Computed values

[PET-OMat-S+D3(BJ) (machine-learned potential)] CsGaS2-mC16 [C2/c], (001) surface, 11.0 Å film: specific surface energy = 0.5 J/m^2
[DFT (PBE)] iron palladium [P-6m2, #187]: V/N = 14 Å³/atom
[DFT (PBE)] hafnium disulphide, neutral vacancy on the hafnium sublattice in a sheet, 36-atom supercell: work function = 6.6 eV
[DFT (PBEsol)] (010) platinum digermanide surface [Pnnm, #58], d_slab = 15.5 Å: work function = 4.6 eV
[PET-OMat-S (machine-learned potential)] sodium ferrite [R-3m, #166]: V/N = 11 Å³/atom; vs expt.: NaFeO2 (Pna21): volume 13.60 Å³/atom (diffraction)
[PET-MAD-S 1.6 (machine-learned potential)] (100) lithium orthothiophosphate surface [I-42m, #121], d_slab = 13.9 Å: specific surface energy = 0.5 J/m^2
[DFT (PBEsol)] Ge1 O8 Si1 Sn2 [Cmm2, #35], neutral vacancy on the oxygen sublattice (site 2 of 4), 24-atom supercell: mean radial displacement of the defect's first coordination shell (positive outward) = -0.016 Å, largest displacement magnitude among host-lattice atoms = 0.564 Å
[DFT (PBE)] GeSiO4 [I41md], (110) surface, 6.5 Å film (remark: doubtful: it includes the strain energy of another functional's geometry): specific surface energy = 0.8 J/m^2